Calculated properties

Task: estimate the PET-OMAD-S (machine-learned potential) result for CaHfN₂ in I4₁/amd (remark: without LO-TO splitting).
Answer: highest zone-center phonon 545 cm-1

Task: estimate the rVV10 result for C₂₁H₁₂OSe₂ in P2/c (remark: doubtful: the cells may differ in a second way, such as a distortion that only some of them made, so their differences needn't come from the stated change; without LO-TO splitting).
Answer: highest zone-center phonon 3114 cm-1

Q: What does r²SCAN+D3(BJ) give for C₁₂H₄Br₄O₂ in P2₁/c (remark: without LO-TO splitting)?
A: The highest zone-center phonon is 3223 cm-1.

Task: estimate the r²SCAN+D3(BJ) result for C₁₈H₁₀Te₄ in P1̄ (P = 1.5 GPa) (remark: without LO-TO splitting).
Answer: highest zone-center phonon 3230 cm-1

Task: estimate the PBEsol result for Ti₃NbRu₃Co in P4mm (remark: without LO-TO splitting).
Answer: highest zone-center phonon 358 cm-1

Q: What does LDA give for K2PbTa2O7 in I4/mmm (remark: without LO-TO splitting)?
A: The highest zone-center phonon is 814 cm-1.

Task: estimate the PBEsol result for PuCo₃C in Pm3̄m (remark: without LO-TO splitting).
Answer: highest zone-center phonon 497 cm-1

Task: estimate the MACE-MPA-0 (machine-learned potential) result for LaZrNi₂Ge₂ in P3̄m1 (remark: without LO-TO splitting).
Answer: highest zone-center phonon 217 cm-1

Task: estimate the SevenNet-0 (machine-learned potential) result for Y₂Pt₄ZnGa₃ in P4̄m2 (remark: without LO-TO splitting).
Answer: highest zone-center phonon 242 cm-1

Q: What does SevenNet-0 (machine-learned potential) give for ScHfNi₄Si₂ in Amm2 (remark: without LO-TO splitting)?
A: The highest zone-center phonon is 364 cm-1.

Task: estimate the PET-OMat-S (machine-learned potential) result for Ga₂NSb in P3m1 (P = 5 GPa) (remark: without LO-TO splitting).
Answer: highest zone-center phonon 565 cm-1

Q: What does MACE-MPA-0 (machine-learned potential) give for Ti2V6SiGe3 in C2 (remark: without LO-TO splitting)?
A: The highest zone-center phonon is 344 cm-1.

Task: estimate the rev-vdW-DF2 result for TiPo in P6₃/mmc (remark: without LO-TO splitting).
Answer: highest zone-center phonon 214 cm-1

Task: estimate the MACE-MPA-0 (machine-learned potential) result for In₅N₄P in I4̄m2 (remark: without LO-TO splitting).
Answer: highest zone-center phonon 502 cm-1

Q: What does PET-OMat-S (machine-learned potential) give for Au₆NiBi in P4/mmm (remark: without LO-TO splitting)?
A: The highest zone-center phonon is 146 cm-1.

Q: What does PET-OMat-S (machine-learned potential) give for Sn₄GeSi₇ in P3m1 (remark: without LO-TO splitting)?
A: The highest zone-center phonon is 450 cm-1.

Q: What does r2SCAN give for InAlO₃ in R3c (remark: without LO-TO splitting)?
A: The highest zone-center phonon is 698 cm-1.

Task: estimate the PET-MAD-S 1.6 (machine-learned potential) result for Li₂Pt₂Ga in Immm (remark: without LO-TO splitting).
Answer: highest zone-center phonon 419 cm-1

Task: estimate the rVV10 result for CO2 in Pbcn (remark: without LO-TO splitting).
Answer: highest zone-center phonon 2305 cm-1
As measured, CO2 (alpha-CO2 (cubic), Pa-3) has a highest zone-centre phonon of 2344 cm⁻¹ (film, 65 K, infrared transmission spectroscopy).

Task: estimate the PET-MAD-S 1.6 (machine-learned potential) result for Ti₅Au in C2/m (remark: doubtful: it relaxed to a cell whose proportions differ from the given one's by over 8%; without LO-TO splitting).
Answer: highest zone-center phonon 248 cm-1

Q: What does EAM (force field) give for CoAgAu₅ in R3m (remark: without LO-TO splitting)?
A: The highest zone-center phonon is 215 cm-1.

Task: estimate the PET-MAD-S 1.6 (machine-learned potential) result for Ca2I3Br in P-3m1 (remark: without LO-TO splitting).
Answer: highest zone-center phonon 149 cm-1

Task: estimate the MACE-MPA-0 (machine-learned potential) result for Ta₅Al in Cmmm (remark: without LO-TO splitting).
Answer: highest zone-center phonon 261 cm-1

Task: estimate the HSE06 result for MoIr5Si4 in P4/mmm (remark: without LO-TO splitting).
Answer: highest zone-center phonon 466 cm-1